Simulation summary

When NiSb (P63/mmc) is measured, the formation enthalpy is -20 kcal/mol, or -0.434 eV/atom (298 K). According to DFT (PBEsol), hexagonal NiSb has a formation enthalpy of -0.32 eV per atom. According to DFT-LDA, Sn<sub>3</sub>PbO<sub>4</sub> (Cm) (remark: doubtful: it includes the strain energy of another functional's geometry) has a formation enthalpy of -1.38 eV per atom. At the DFT (PBE) level, Be<sub>3</sub>SbBi (Pmm2) shows a formation enthalpy of 0.43 eV per atom. According to MACE-MPA-0 (machine-learned potential), a two-dimensional (2D) nanosheet of MoWSe<sub>4</sub> has a formation enthalpy of -0.64 eV per atom. According to PW91, Ta<sub>3</sub>Ga<sub>2</sub> (P4/mbm) (remark: doubtful: it includes the strain energy of another functional's geometry) has a formation enthalpy of -0.23 eV per atom. At the rSCAN level, In2GeSiO7 (Cm) (remark: doubtful: it includes the strain energy of another functional's geometry) shows a formation enthalpy of -2.21 eV per atom. According to DFT (PBEsol), Cd5SSe2Te2 (Imm2) has a formation enthalpy of -0.48 eV per atom. According to revPBE, ScAlO3 (R3c) (remark: doubtful: it includes the strain energy of another functional's geometry) has a formation enthalpy of -3.01 eV per atom. According to PBE+D3(BJ), CuSbF<sub>2</sub>Cl<sub>2</sub> (P4mm) has a formation enthalpy of -1.24 eV per atom. As measured, NaYF4 (alloy, P-6) has a formation enthalpy of -2311 kJ/mol, or -3.992 eV/atom (298 K, oxide melt solution calorimetry). According to PET-MAD-S 1.6 (machine-learned potential), NaYF<sub>4</sub> (R-3m) has a formation enthalpy of -3.97 eV per atom. According to MACE-MPA-0 (machine-learned potential), BiGaSe<sub>2</sub>Te (R3m) (remark: doubtful: it includes the strain energy of another functional's geometry) has a formation enthalpy of -0.32 eV per atom. According to MACE-MPA-0 (machine-learned potential), MnMoGe<sub>2</sub> (P2<sub>1</sub>) has a formation enthalpy of -0.16 eV per atom. At the PET-OMAD-S (machine-learned potential) level, InGe (I-4m2) shows a formation enthalpy of 0.16 eV per atom. According to DFT (PBEsol), TiNiCu<sub>2</sub>Al<sub>8</sub> (P422) has a formation enthalpy of -0.17 eV per atom. At the DFT (PBEsol) level, ZnNiO<sub>2</sub> (R-3m) shows a formation enthalpy of -0.99 eV per atom. At the r2SCAN meta-GGA level, PbCdSe2 (Pmn21) (remark: doubtful: it includes the strain energy of another functional's geometry) shows a formation enthalpy of -0.61 eV per atom.